Calculations on the gas-phase electron-impact dissociative ionization ZrFCl + e⁻ → F⁺ + ZrCl + 2e⁻ with CCSD(T)//ωB97X-D3(BJ) (remark: not checked against measurements; a ground state's spin is unsure) yield a reaction threshold energy from thermochemistry at 0 K of 24.28 eV.
With r2SCAN-D4//PBE0-D3(BJ), we obtain for the gas-phase reaction CH2CCHCCH → CH2CCCCH + H an enthalpy of reaction at 298 K of 310.9 kJ/mol.
With HSE06+D3(BJ)//r2SCAN+rVV10, we obtain for an adsorbed tantalum cluster of 6 atoms on clean MgO(100) (unreacted with the surface) (remark: the same calculation in r2SCAN+rVV10 missed its lab check; the flat form isn't level) an energy of the heaped or upright form less the flat-lying form of -1.63 eV.
With PBEsol ΔSCF on r2SCAN+rVV10 geometries, we obtain for an I atom (bonded to Si of the surface; one of 2 alike) of reacted SiI4 (split into I2Si (on Si) and 2 × I (on Si)) on bare Si(100), with buckled dimers (p(2×2)) (coverage 0.85 per nm²) (remark: not checked against measurements; other products may be lower) an I 3d5/2 core-level shift (CLS) from the line of I bound to Si in gas-phase SiI4 of -2.05 eV.
With r2SCAN+rVV10, we obtain for a β-Ga2O3(010) slab in vacuum (5 cation layers, bulk space group C2/m) (indexed on a 12.2 × 3.0 × 5.8 Å cell, bare) (remark: not checked against measurements; it may have no barrier to the lower form; only metastable; the k-mesh can miss a band edge) an E_vac − E_CBM(bulk) at the surface with the higher vacuum level of 5.52 eV and an E_ea relative to the bulk conduction-band edge (face with the lower vacuum energy) of 4.75 eV.
With ωB97M-V/SMD//B3LYP-D4, we obtain for the breaking of the Si-C bond by H2O attack on Si(OSiH3)(OH)2-CH3 (a molecular model of low-k organosilicate) in aqueous media (3 further explicit waters, in pure water, a second alternative to the lowest path found, dissociative path) (remark: this method missed its lab check; rough, as a constrained structure stands in for a saddle) a maximum Gibbs energy rise from the reactants or any minimum to a later transition state at 25 °C of 210.0 kJ/mol.
With PBEsol on r2SCAN geometries, we obtain for an extra Co atom in amorphous Si2N2O (charge +1, mean over cells) (remark: not checked against measurements; a learned potential made the glass; the guest binds to a flaw of the glass in some cells) a migration barrier over 10 Å from the lowest-energy site of 1.66 eV.
Calculations on oxygen-site nitrogen next to an aluminum vacancy defect in α-aluminum oxide (charge -1, spin 1/2, about C1 symmetry, nucleus: N with 1 O at 1.42 Å and 2 Al at 2.00 to 2.01 Å, part of the defect and with the most spin) with DD-PBE0 on HSE06 geometries yield an isotropic part of the nitrogen-14 hyperfine tensor of 49.1 MHz, an axial part b of the ¹⁴N hyperfine interaction (A∥ = a_iso + 2b) of 44.2 MHz, an e²Qq/h (¹⁴N) of -7.51 MHz and a local spin population from Voronoi analysis of 0.849 electrons.
Calculations on the reaction CH2C* → CHC* + H* on Ru/Si-terminated CsCl-type RuSi(110) with optB88-vdW//rev-vdW-DF2 (remark: not checked against measurements) yield a reaction energy with each species adsorbed separately of 0.92 eV.
Calculations on nitrogen-site arsenic in beta-silicon nitride (charge +1, spin 1/2, on the N site with 3 Si at a mean 1.73 Å, about C3h symmetry, nucleus: N with 3 Si at 1.73 Å, 5.77 Å from the atom with the most spin, mean of 2 alike) with HSE06 (remark: this charge is never the stable one) yield a ¹⁴N A-tensor eigenvalue of smallest magnitude of 0.24 MHz, a ¹⁴N principal hyperfine coupling constant (middle by magnitude) of 0.24 MHz, a largest-magnitude principal value of the ¹⁴N hyperfine tensor of 1.20 MHz and a core polarisation term of the ¹⁴N isotropic HFCC of -0.27 MHz.
With r²SCAN, we obtain for the I_1 stacking fault on (0001) in boron nitride [P63mc] (repeated every 48 Å) (remark: not checked against measurements; a shift away from the gap comes only from the repetition) a computed band gap reduction of -0.049 eV, a valence band maximum relative to that of the perfect crystal of -0.003 eV and a conduction band offset relative to the perfect crystal (positive upward) of 0.046 eV.
Calculations on the reaction GeH2(g) + H* → GeH3* (insertion in a surface bond) at a surface Ge atom next to Ge on Si(001)-(2×1):H (2.36 nm² cell) with ωB97M-V//r2SCAN+rVV10 with a CCSD(T) cluster correction (remark: not checked against measurements) yield a surface reaction barrier from the adsorbed reactant, E_act of 0.26 eV, a TS energy vs. separated reactants of -0.64 eV, an E_a,rev (from an intermediate) of 1.60 eV and an overall barrier height, largest energy difference between any state and a later, higher one of 0.26 eV.
Calculations on gaseous In(OMe)2⁺ (singlet, cation of: dimethoxoindium) with ωB97X-D3(BJ) yield a ZPVE of 2.279 eV.
With PBEsol + Boltzmann transport with a constant mean free path, we obtain for La4C5Cl2 [C2/m] (r2SCAN structure, axes b < c < a) (remark: not checked against measurements) an orbital MR (B ⊥ I, Bλ = 100 T nm, three-axis average) of 5.8 %, an orbital MR (B ⊥ I, Bλ = 1000 T nm, three-axis average) of 100 %, an orbital Δρ/ρ (B ∥ I, three-axis average, Bℓ = 100 T nm) of 2.9 % and an orbital Δρ/ρ (B ∥ I, three-axis average, Bℓ = 1000 T nm) of 38 %.
Calculations on the gas-phase reaction ScCp2(NHtBu) → ScCp2 + NHtBu with a collision-limit estimate on ωB97M-V//PBE0-D3(BJ) (remark: not checked against measurements) yield a maximum possible log10 k∞ at 200 °C, k∞ in s⁻¹ of -17.2, a maximum possible log10 k∞ at 300 °C, k∞ in s⁻¹ of -10.6 and a maximum possible log10 k∞ at 400 °C, k∞ in s⁻¹ of -5.9.
With scalar-relativistic r2SCAN, we obtain for the Ga–Hf pair (neutral atoms, isolated) (lowest electronic state found, spin-unrestricted) a ⟨S^2⟩ at 0.8 Å separation of 3.76, a ⟨S^2⟩ at 0.9 Å separation of 3.77, a ⟨S^2⟩ at 1 Å separation of 0.76, a ⟨S^2⟩ at 1.1 Å separation of 0.76, a ⟨S^2⟩ at 1.2 Å separation of 0.77 and a ⟨S^2⟩ at 1.3 Å separation of 0.77.
Calculations on the reaction RuO(cymene)* → RuO* + cymene* on Ru(10-15) (cymene: p-cymene) with harmonic transition-state theory on RPBE//rev-vdW-DF2 (remark: a bond is so stretched that an adsorbate may be little more than its pieces; the path may not begin at the reactant's pose) yield a decadic logarithm of the forward rate coefficient in s⁻¹ at 200 °C of 10.8, a decadic logarithm of the forward rate coefficient in s⁻¹ at 300 °C of 11.3 and a decadic logarithm of the forward rate coefficient in s⁻¹ at 400 °C of 11.6.
With scalar-relativistic LDA, we obtain for the Nb–Sn pair (neutral atoms, isolated) (lowest electronic state found, head-on collision, by centre-of-mass energy) (remark: not checked against measurements) a minimum internuclear distance at a collision energy of 1 eV of 1.964 Å, a minimum internuclear distance at a collision energy of 3 eV of 1.887 Å, a minimum internuclear distance at a collision energy of 10 eV of 1.716 Å, a minimum internuclear distance at a collision energy of 30 eV of 1.488 Å, a minimum internuclear distance at a collision energy of 100 eV of 1.203 Å and a minimum internuclear distance at a collision energy of 300 eV of 0.940 Å.
With HSE06-D3(BJ)//r2SCAN+rVV10 with a ωB97M-V cluster correction, we obtain for the etch step (*O)3Si(CH3) + HF(g) + NH3(g) → (*O)3SiF + CH4(g) + NH3(g) (HF replacing CH3, with NH3 as the proton's relay) on amorphous SiO2 with 4.1 Si-CH3 per nm² (at the Si that starts bonded to O at 1.61, O at 1.64, O at 1.66 and C at 1.84 Å, whose 1.84 Å bond breaks, 1.45 nm² cell) (remark: not checked against measurements; may include the release of crowding strain; one patch of a glass that a learned potential made; one site of one small amorphous model) a reaction energy from separated reactants to separated products of -1.62 eV, a ΔE (separated reactants → adsorbed products) of -1.93 eV and a combined desorption energy of the two volatile products of 0.32 eV.
With PBEsol on r2SCAN+rVV10 geometries, we obtain for (0001)-oriented wurtzite Al0.67Sc0.33N between shorted (111)-oriented platinum electrodes (8 cation planes thick, ordered alloy with zigzag chains of the rarer cation, fcc Pt strained to fit the film, abrupt single-domain model, with 1/3 H added for each outermost cation at its top interface, polarized toward the top interface) (remark: not checked against measurements; includes any change in the interface's reconstruction) an energy change from the stoichiometric interface (relative to H2 at 0 K, uncorrected) of -0.30 eV per H added.
With harmonic transition-state theory on RPBE//rev-vdW-DF2, we obtain for the reaction Rh(acac)* + O* → Rh* + CH3C(O)2CHC(CH3)O* on Rh(111) (acac: acetylacetonate) (remark: the saddle is only one stage's, and another may be higher; DFT didn't follow the whole path) a log10 of the forward reaction rate per site in s⁻¹ at unit coverages and 200 °C of -4.0, a log10 of the forward reaction rate per site in s⁻¹ at unit coverages and 300 °C of -1.2, a log10 of the forward reaction rate per site in s⁻¹ at unit coverages and 400 °C of 0.8 and a log10 k_b (s⁻¹ per site, unit coverages) at 300 °C of 10.3.
Calculations on the O atom (of those within 4 Å) whose 1s level changes most at an O vacancy holding one H (charge -1; with two electrons trapped on metals) in amorphous In-Ga-Zn oxide (In:Ga:Zn = 3:1:2) with LAK on r2SCAN geometries (remark: such values missed their lab check; a learned potential made the glass; most sites may ionize in a larger cell; some sites include a lasting rearrangement of the glass; most sites are probably less stable than at charge +1) yield a mean absolute nuclear quadrupole coupling constant C_Q of oxygen-17 across 10 sites of 3.58 MHz, a smallest absolute ¹⁷O NQCC (C_Q) of 10 oxygen sites of 1.38 MHz, a highest absolute value of C_Q(¹⁷O) across 10 sites of 5.01 MHz and a standard deviation (1σ) of the magnitude of the ¹⁷O quadrupolar coupling constant C_Q over 10 sites of 1.29 MHz.
With CCSD(T)//ωB97X-D3(BJ), we obtain for the gas-phase dissociative ionization e⁻ + GeH2Ph → GeH2⁺ (as loosely held pieces) + Ph + 2 e⁻ (remark: not checked against measurements) a reaction threshold energy from thermochemistry at 0 K of 11.56 eV.
With r²SCAN, we obtain for HfRhSn [P-62c] a lattice parameter a of 7.329 Å and a c of 7.217 Å. Measurements on HfRhSn (P-62c) find a = 7.32, c = 7.148 Å (single crystal, single-crystal X-ray diffraction).